At the HSE06+D3(BJ) level, C10H11NTe (P-1) (at 4 GPa) shows a calculated E_gap of 3.34 eV.
According to DFT-HSE06, NaAu3ZrSe2S2 (Cmm2) has a calculated E_gap of 1.00 eV.
At the MS-B86bl level, Cu3AsS4 (P-43m) (+3% [001] uniaxial strain, lateral dimensions fixed) shows a calculated E_gap of 0.00 eV. As measured, unstrained Cu3AsS4 (Pmn21) has a band gap of 1.24 eV.
According to DFT (LDA), ScIr2Al (Fm-3m) (lattice fixed to that of ScIr2Cd) has a calculated E_gap of 0.00 eV.
At the DFT-r2SCAN level, Fe2IrZn (Cmmm) (collinear up-up-down state) (remark: doubtful: it relaxed to a cell whose proportions differ from the given one's by over 8%) shows a calculated E_gap of 0.00 eV.
According to vdW-DF3-opt2, C10H2I2O2S2 (C2/c) has a calculated E_gap of 0.68 eV.
At the DFT-HSE06 level, Nb2Si2CGe3 (Cmm2) (lattice fixed to that of Pb2Si2CGe3) shows a calculated E_gap of 0.00 eV.
At the BEEF-vdW level, NbNO2F6 (C2/m) (lattice fixed to that of VNO2F6) shows a calculated E_gap of 3.29 eV.
According to TM, RuCo6Ag3 (P3m1) (+3.6% uniaxial strain along [1-100]) has a calculated E_gap of 0.00 eV.
At the AM05 level, Sc2CrNi9 (P4/mmm) shows a calculated E_gap of 0.00 eV.
At the PBEsol+DMFT level, Sc2MnPt9 (I4/mmm) (I4/mmm ordering, 56% unlike pairs) shows a calculated E_gap of 0.00 eV.
According to HSE06+D3(BJ), Hg4S2SeTe (P3m1) has a calculated E_gap of 0.00 eV.
According to HSEsol, Co4PdCu (P-6) (lattice fixed to that of Co4NiCu) has a calculated E_gap of 0.00 eV.
At the DFT-HSE06 level, SrAs2Se3S (P1) (P1 ordering, 41% unlike pairs) shows a calculated E_gap of 1.83 eV.
At the PBEsol+DMFT level, FeBi2O6 (Pnnm) (under 10 GPa) shows a calculated E_gap of 0.00 eV.
At the DFT-HSE06 level, Ti2Ni3Cu3 (R32) shows a calculated E_gap of 0.00 eV.
According to DFT-HSE06, Ba2ZrO2Se2 (I4/mmm) (lattice fixed to that of Sr2ZrO2Se2) has a calculated E_gap of 2.36 eV.
According to DFT-HSE06, CeFeGe2 (Cmcm) has a calculated E_gap of 0.00 eV.
According to HSEsol+SOC, TiNiSi4 (F222) has a calculated E_gap of 0.00 eV.
At the DFT-r2SCAN level, GeSi3C3Sn (P3m1) (ε_[0001] = -1%, uniaxial) shows a calculated E_gap of 0.00 eV.
At the DFT (LDA) level, Zn3Sb2 (C2/m) shows a calculated E_gap of 0.00 eV.
At the GW (G₀W₀@r²SCAN) level, C13H11Br2N2Sb (Cm) (+0.8% biaxial strain parallel to (001)) shows a calculated E_gap of 4.25 eV.
At the DFT-HSE06 level, perovskite calcium titanium oxide (Pnma) shows a calculated E_gap of 3.95 eV. Experiment gives it a band gap of 3.5 eV (powder).
According to DFT-r2SCAN, PdO2F2 (P-1) (+2.4% biaxial strain in the (100) plane) has a calculated E_gap of 1.10 eV.
According to SCAN, B2 TiRu (Pm-3m) (ε_[111] = -1.5%, uniaxial) has a calculated E_gap of 0.00 eV. Experimentally, unstrained TiRu (B2, Pm-3m) has a band gap of 0 eV (a metal, no gap).
At the MVS level, NaBeAs (P6_3/mmc) (biaxially strained by +2% in the (10-10) plane, cell otherwise fixed) shows a calculated E_gap of 1.93 eV.
At the DFT-HSE06 level, YIn3AlN5 (Imm2) shows a calculated E_gap of 1.32 eV.
According to GFN1-xTB (tight binding), Ti3S4SeTe (P3m1) (at 2 GPa) (remark: doubtful: it relaxed to a cell whose proportions differ from the given one's by over 8%) has a calculated E_gap of 0.00 eV.
According to rev-vdW-DF2, WSn3S2Se6 (P2/m) has a calculated E_gap of 0.00 eV.
According to GW (G₀W₀@r²SCAN), Ge2SiN4 (I-42d) has a calculated E_gap of 4.56 eV.
At the revTPSS level, BeAs2 (C2/c) (under 8 GPa) shows a calculated E_gap of 0.35 eV.
According to BLYP, MgIn2GeN4 (Pmm2) has a calculated E_gap of 0.00 eV.